According to a learned potential, on a structure that the potential relaxed and DFT didn't, Cu$_3$Ni$_5$W in Pmmn, no. 59 has a volume by a learned potential, on a structure that it relaxed and DFT didn't of 11.39 Å³ per atom, a formation energy by a learned potential, on a structure that it relaxed and DFT didn't of -0.008 eV per atom and an energy above rivals by a learned potential, on a structure that it relaxed and DFT didn't of 32 meV per atom. According to a learned potential, on a structure that the potential relaxed and DFT didn't, Ir$_2$Ti$_2$Li$_2$O$_9$ in P$\bar{3}$c1, no. 165 has a volume by a learned potential, on a structure that it relaxed and DFT didn't of 10.24 Å³ per atom, a formation energy by a learned potential, on a structure that it relaxed and DFT didn't of -2.052 eV per atom and an energy above rivals by a learned potential, on a structure that it relaxed and DFT didn't of 111 meV per atom. At the a learned potential, on a structure that the potential relaxed and DFT didn't level, Ta$_2$SbO$_6$F$_3$ in I222, no. 23 shows a volume by a learned potential, on a structure that it relaxed and DFT didn't of 14.72 Å³ per atom, a formation energy by a learned potential, on a structure that it relaxed and DFT didn't of -2.707 eV per atom and an energy above rivals by a learned potential, on a structure that it relaxed and DFT didn't of 38 meV per atom. At the a learned potential, on a structure that the potential relaxed and DFT didn't level, NiNa$_2$O$_3$ in Fddd, no. 70 shows a volume by a learned potential, on a structure that it relaxed and DFT didn't of 9.87 Å³ per atom, a formation energy by a learned potential, on a structure that it relaxed and DFT didn't of -1.353 eV per atom and an energy above rivals by a learned potential, on a structure that it relaxed and DFT didn't of 10 meV per atom. According to a learned potential, on a structure that the potential relaxed and DFT didn't, TaGeAs in P4/nmm, no. 129 has a volume by a learned potential, on a structure that it relaxed and DFT didn't of 16.71 Å³ per atom, a formation energy by a learned potential, on a structure that it relaxed and DFT didn't of -0.442 eV per atom and an energy above rivals by a learned potential, on a structure that it relaxed and DFT didn't of 16 meV per atom. At the a learned potential, on a structure that the potential relaxed and DFT didn't level, WV$_2$Sc$_2$N in P4/nmm, no. 129 shows a volume by a learned potential, on a structure that it relaxed and DFT didn't of 14.76 Å³ per atom, a formation energy by a learned potential, on a structure that it relaxed and DFT didn't of -0.651 eV per atom and an energy above rivals by a learned potential, on a structure that it relaxed and DFT didn't of 89 meV per atom. At the a learned potential, on a structure that the potential relaxed and DFT didn't level, Sr7BiCu24O32 in Pmm2 shows a volume by a learned potential, on a structure that it relaxed and DFT didn't of 13.05 Å³ per atom, a formation energy by a learned potential, on a structure that it relaxed and DFT didn't of -1.251 eV per atom and an energy above rivals by a learned potential, on a structure that it relaxed and DFT didn't of 59 meV per atom. At the a learned potential, on a structure that the potential relaxed and DFT didn't level, IrBaGe in P4/nmm, no. 129 shows a volume by a learned potential, on a structure that it relaxed and DFT didn't of 23.47 Å³ per atom, a formation energy by a learned potential, on a structure that it relaxed and DFT didn't of -0.406 eV per atom and an energy above rivals by a learned potential, on a structure that it relaxed and DFT didn't of 185 meV per atom. According to a learned potential, on a structure that the potential relaxed and DFT didn't, Mg6Ir16Si7 in Fm-3m has a volume by a learned potential, on a structure that it relaxed and DFT didn't of 14.10 Å³ per atom, a formation energy by a learned potential, on a structure that it relaxed and DFT didn't of -0.432 eV per atom and an energy above rivals by a learned potential, on a structure that it relaxed and DFT didn't of 117 meV per atom. At the a learned potential, on a structure that the potential relaxed and DFT didn't level, BiAs$_3$O$_6$ in P2$_1$2$_1$2$_1$, no. 19 shows a volume by a learned potential, on a structure that it relaxed and DFT didn't of 15.65 Å³ per atom, a formation energy by a learned potential, on a structure that it relaxed and DFT didn't of -1.309 eV per atom and an energy above rivals by a learned potential, on a structure that it relaxed and DFT didn't of 54 meV per atom. According to a learned potential, on a structure that the potential relaxed and DFT didn't, Cd8Zn23InNTe31 in Cm has a volume by a learned potential, on a structure that it relaxed and DFT didn't of 28.97 Å³ per atom, a formation energy by a learned potential, on a structure that it relaxed and DFT didn't of -0.530 eV per atom and an energy above rivals by a learned potential, on a structure that it relaxed and DFT didn't of 27 meV per atom. At the a learned potential, on a structure that the potential relaxed and DFT didn't level, SnHf$_6$CsN$_9$ in P3, no. 143 shows a volume by a learned potential, on a structure that it relaxed and DFT didn't of 16.77 Å³ per atom, a formation energy by a learned potential, on a structure that it relaxed and DFT didn't of -1.444 eV per atom and an energy above rivals by a learned potential, on a structure that it relaxed and DFT didn't of 76 meV per atom. According to a learned potential, on a structure that the potential relaxed and DFT didn't, Mo$_7$K$_{16}$O$_{29}$ in P1, no. 1 has a volume by a learned potential, on a structure that it relaxed and DFT didn't of 19.08 Å³ per atom, a formation energy by a learned potential, on a structure that it relaxed and DFT didn't of -2.136 eV per atom and an energy above rivals by a learned potential, on a structure that it relaxed and DFT didn't of 52 meV per atom. At the a learned potential, on a structure that the potential relaxed and DFT didn't level, ScGe in P63/mmc shows a volume by a learned potential, on a structure that it relaxed and DFT didn't of 20.82 Å³ per atom, a formation energy by a learned potential, on a structure that it relaxed and DFT didn't of -0.748 eV per atom and an energy above rivals by a learned potential, on a structure that it relaxed and DFT didn't of 100 meV per atom. According to a learned potential, on a structure that the potential relaxed and DFT didn't, Al$_3$Ba$_2$Si$_3$ in P6$_3$/mcm, no. 193 has a volume by a learned potential, on a structure that it relaxed and DFT didn't of 29.86 Å³ per atom, a formation energy by a learned potential, on a structure that it relaxed and DFT didn't of -0.178 eV per atom and an energy above rivals by a learned potential, on a structure that it relaxed and DFT didn't of 228 meV per atom. At the a learned potential, on a structure that the potential relaxed and DFT didn't level, TlHf$_{4}$N$_{6}$ in No. 63 shows a volume by a learned potential, on a structure that it relaxed and DFT didn't of 12.85 Å³ per atom, a formation energy by a learned potential, on a structure that it relaxed and DFT didn't of -1.290 eV per atom and an energy above rivals by a learned potential, on a structure that it relaxed and DFT didn't of 230 meV per atom. At the a learned potential, on a structure that the potential relaxed and DFT didn't level, MoCuO$_3$ in C2/m, no. 12 shows a volume by a learned potential, on a structure that it relaxed and DFT didn't of 12.86 Å³ per atom, a formation energy by a learned potential, on a structure that it relaxed and DFT didn't of -1.504 eV per atom and an energy above rivals by a learned potential, on a structure that it relaxed and DFT didn't of 63 meV per atom. At the a learned potential, on a structure that the potential relaxed and DFT didn't level, Nb$_2$MgO$_6$ in P$\bar{3}$1m, no. 162 shows a volume by a learned potential, on a structure that it relaxed and DFT didn't of 11.46 Å³ per atom, a formation energy by a learned potential, on a structure that it relaxed and DFT didn't of -2.886 eV per atom and an energy above rivals by a learned potential, on a structure that it relaxed and DFT didn't of 109 meV per atom. In the lab, Nb2MgO6 (Pbcn) shows a volume of 11.31 Å³/atom (diffraction) and a formation enthalpy of -2576 kJ/mol, or -2.966 eV/atom (powder, DSC heat of reaction of MgO with Nb2O5). According to a learned potential, on a structure that the potential relaxed and DFT didn't, V$_3$BiO$_6$ in Pnma, no. 62 has a volume by a learned potential, on a structure that it relaxed and DFT didn't of 11.20 Å³ per atom, a formation energy by a learned potential, on a structure that it relaxed and DFT didn't of -2.197 eV per atom and an energy above rivals by a learned potential, on a structure that it relaxed and DFT didn't of 62 meV per atom. According to a learned potential, on a structure that the potential relaxed and DFT didn't, Sc8Te7I in P-6m2 has a volume by a learned potential, on a structure that it relaxed and DFT didn't of 24.91 Å³ per atom, a formation energy by a learned potential, on a structure that it relaxed and DFT didn't of -1.216 eV per atom and an energy above rivals by a learned potential, on a structure that it relaxed and DFT didn't of 57 meV per atom. According to a learned potential, on a structure that the potential relaxed and DFT didn't, Zr3Ti2N6 in R-3m has a volume by a learned potential, on a structure that it relaxed and DFT didn't of 11.84 Å³ per atom, a formation energy by a learned potential, on a structure that it relaxed and DFT didn't of -1.629 eV per atom and an energy above rivals by a learned potential, on a structure that it relaxed and DFT didn't of 102 meV per atom. According to a learned potential, on a structure that the potential relaxed and DFT didn't, FeBe3 in P63/mmc has a volume by a learned potential, on a structure that it relaxed and DFT didn't of 8.35 Å³ per atom, a formation energy by a learned potential, on a structure that it relaxed and DFT didn't of -0.113 eV per atom and an energy above rivals by a learned potential, on a structure that it relaxed and DFT didn't of 60 meV per atom. At the a learned potential, on a structure that the potential relaxed and DFT didn't level, Re$_5$B$_6$ in P6$_3$/mmc, no. 194 shows a volume by a learned potential, on a structure that it relaxed and DFT didn't of 10.04 Å³ per atom, a formation energy by a learned potential, on a structure that it relaxed and DFT didn't of -0.345 eV per atom and an energy above rivals by a learned potential, on a structure that it relaxed and DFT didn't of -3 meV per atom. According to a learned potential, on a structure that the potential relaxed and DFT didn't, Al$_2$Ni$_6$Nb$_3$ in Im$\bar{3}$m, no. 229 has a volume by a learned potential, on a structure that it relaxed and DFT didn't of 13.00 Å³ per atom, a formation energy by a learned potential, on a structure that it relaxed and DFT didn't of -0.344 eV per atom and an energy above rivals by a learned potential, on a structure that it relaxed and DFT didn't of 47 meV per atom.